At the r2SCAN level, antiperovskite InTi<sub>3</sub>N shows a modulus of rigidity of 68 GPa and a modulus of elasticity in tension of 177 GPa.
According to r2SCAN, tetragonal ordered Hf<sub>0.8</sub>Ti<sub>0.2</sub>C (I4/m) has a crystal density of 11.31 g/cm^3, a decomposition energy ΔE<sub>d</sub> (compound minus competing phases) of 35 meV per atom, an atomization energy per atom of 7.88 eV/atom and a density of states at the Fermi energy of 0.12 per eV per atom.
At the r2SCAN level, rhombohedral AgSr<sub>8</sub>N<sub>4</sub> (R-3m) shows an electron–phonon coupling constant times mean square phonon energy (r2SCAN, including any spin–orbit correction) of 55 meV² and an ω<sub>log</sub> (r2SCAN, with any SOC correction) of 14.0 meV.
At the HSE06 level, tetragonal Cu<sub>2</sub>BaO<sub>2</sub> (I4<sub>1</sub>/amd) shows a calculated bandgap of 2.6 eV.
At the r2SCAN level, PdAl2 (Fm-3m) shows a crystal density of 5.18 g/cm^3, a decomposition energy ΔE<sub>d</sub> (compound minus competing phases) of 39 meV per atom, an atomization energy per atom of 4.39 eV/atom and a density of states at the Fermi energy of 0.37 per eV per atom.
At the r2SCAN level, Ag2InGaO4 (C2/m) shows a crystal density of 7.23 g/cm^3, a decomposition energy ΔE<sub>d</sub> (compound minus competing phases) of 28 meV per atom and an atomization energy per atom of 4.10 eV/atom.
At the spin-polarised G₀W₀@r²SCAN (with r²SCAN+U's spin-orbit coupling added) level, orthorhombic VMnCuO<sub>4</sub> (Cmcm) (start: r²SCAN) shows a QP gap E<sub>g</sub> (G0W0/r2SCAN, with spin-orbit interaction) of 1.90 eV, a splitting between majority- and minority-spin CBMs in r²SCAN-based G0W0 with spin-orbit interaction of 0.00 eV and a spin-orbit-corrected offset of the lowest empty d level above E<sub>C</sub> in single-shot GW starting from r2SCAN of 0.00 eV.
According to r²SCAN+rVV10, the monoclinic HgAg<sub>2</sub>SiTe<sub>3</sub>S (001) surface (Cm) (remark: may be polar) has a γ<sub>surf</sub> of 0.6 J/m^2.
At the AMSET without the carriers' screening of phonons (r²SCAN's bands fitted to HSE06's, with spin-orbit coupling) level, monoclinic AlInAg<sub>2</sub>Se<sub>2</sub>S<sub>2</sub> (C2) shows a μ<sub>e</sub> (AMSET, 900 K) of 52 cm² V⁻¹ s⁻¹, a (S²σ)_max (n-type, T = 900 K, AMSET) of 4.8 μW/(cm K²), a Seebeck coefficient calculated with AMSET at 900 K and an electron concentration of 10¹⁹ cm⁻³ of -234 uV/K, a zT_max (n-type, 900 K, assumed κ<sub>lat</sub>) of 0.34, an electron drift mobility along the second-best axis at T = 900 K from AMSET of 53 cm² V⁻¹ s⁻¹ and a 1/τ<sub>POP</sub> (electrons, pure crystal, 900 K) of 144.5 per ps.
At the r²SCAN+rVV10 level, Mg2ZrSn (P4/mmm) shows an E<sub>f</sub> of -0.3 eV/atom.
At the G₀W₀@r²SCAN level, MgMo2O4 (Fd-3m) (start: r²SCAN) shows a G0W0 quasiparticle band gap (r2SCAN starting point) of 2.29 eV, a spin-conserving E<sub>g</sub>^dir (G0W0/r²SCAN) of 2.29 eV, a splitting between majority- and minority-spin conduction band minima in r²SCAN-based G0W0 of 0.00 eV and an energy separation between the spin-up and spin-down valence band maxima in single-shot GW starting from r2SCAN of 0.00 eV.
At the r2SCAN level, zircon-type YAsO<sub>4</sub> (I4<sub>1</sub>/amd) shows a bulk modulus B<sub>0</sub> of 138 GPa. In the lab, it shows a bulk modulus of 142 GPa (zircon, powder, 300 K, high-pressure XRD).
According to r²SCAN+rVV10, rhombohedral HfMgO<sub>3</sub> (R3c) has a bulk modulus B<sub>0</sub> of 174 GPa.
At the HSE06 level, CaAs2P (P-1) shows a volume of 22 Å³/atom.
At the HSE06 level, tetragonal GaTlTe<sub>2</sub> (I4/mcm) shows an E<sub>f</sub> of -0.5 eV/atom.
At the r2SCAN level, the tetragonal AlHf<sub>4</sub>P (211) surface (P4/mcc) shows a γ<sub>surf</sub> of 2.0 J/m^2.
At the r²SCAN+rVV10 level, HoTe (Pm-3m) (remark: 4f moments left out) shows a net spin moment of 0.4 μB/atom.
At the HSE06 level, triclinic AlBaSi<sub>5</sub>O<sub>2</sub>N<sub>7</sub> (P1) shows an ε<sub>inf</sub> of 3.66, a min ω<sub>opt</sub>(Γ) of 52 cm⁻¹ and a wavenumber of the highest vibrational mode at the Brillouin zone center with TO–LO splitting of 1194 cm⁻¹.
At the r2SCAN level, the monoclinic Sc<sub>5</sub>CO<sub>5</sub> (101) surface (C2/m) shows a workfunction of 1.8 eV.
According to r2SCAN, the (010) surface of HfZr5N5 (C2/m) has a γ<sub>surf</sub> of 1.6 J/m^2.
At the r2SCAN level, monoclinic Nb<sub>25</sub>Ca<sub>4</sub>O<sub>40</sub> (P2/m) shows a smallest principal value of ħω_p of 1.29 eV, a ratio of the two largest principal plasma energies (smaller/larger) of 0.86, a planar-surface α<sub>s</sub> of 65 %, a visible light transmittance of a film 10 nm thick of 38 %, a plasmonic quality factor −ε<sub>1</sub>/ε<sub>2</sub> at 633 nm of 0.00 and an optical reflectance for 633 nm light of 37 %.
At the r2SCAN level, hexagonal BiPd<sub>2</sub>Te (P-6m2) shows a net spin moment of 0.0 μB/atom.
At the r2SCAN level, spinel Rh<sub>2</sub>NiS<sub>4</sub> shows a maximum local magnetic moment of 0.54 Bohr magnetons, a magnetisation μ<sub>0M</sub> of 0.00 T, an absolute spin polarisation at the Fermi level of 0.00 % and an E(lowest non-FM order) − E(FM) of -5 meV per magnetic atom.
According to r²SCAN+rVV10, tetragonal SnCdSb<sub>2</sub> (I-42d) has a modulus of rigidity of 20 GPa and a modulus of elasticity in tension of 52 GPa.